First-principles data

At the HSEsol level, CsAuTe (Pmma) shows a magnetic moment of 0.00 μB/atom.

According to a photovoltaic cell's simulation (drift-diffusion, with r2SCANh's gap and AMSET on r2SCAN's bands), monoclinic TlCu₁₂In₆Al₅S₂₄ (C2) (light: sun, lifetime: 1, gap: own, bands: semilocal) has a cell efficiency in sunlight of 17.6 %, an open-circuit voltage in sunlight of 0.83 V, a short-circuit current per watt in sunlight of 269 mA/W and a fill factor in sunlight of 79 %.

At the r2SCAN meta-GGA level, the (0001) surface plane of trigonal CdTi₉S₁₆ (P-3m1) shows a surface energy of 0.29 J/m2.

At the r2SCAN meta-GGA level, cubic CuTi₈N₇ (P4₃32) shows a magnetic moment of 0.00 μB/atom.

At the r2SCAN meta-GGA level, CaCuN (P42/mmc) shows a density of 4.30 g/cm³, an energy above competing phases of -62 meV/atom and a cohesive energy of 4.25 eV/atom.

At the r2SCAN meta-GGA level, tetragonal La₂AlO₄ (I4/mmm) shows a bulk modulus of 176 GPa.

According to r2SCAN+rVV10, trigonal Ag₁₂Ti₅SnS₁₈ (P3) has a formation energy of -0.70 eV/atom.

According to r2SCAN+rVV10, α-Ga₂O₃ has a shear modulus of 106 GPa and a Young's modulus of 277 GPa. When Ga2O3 (R-3c) is measured, the Young's modulus is 283.4 GPa (film, (0001) face, nanoindentation). When Ga2O3 (β, C2/m) is measured, the shear modulus is 88 GPa (single crystal).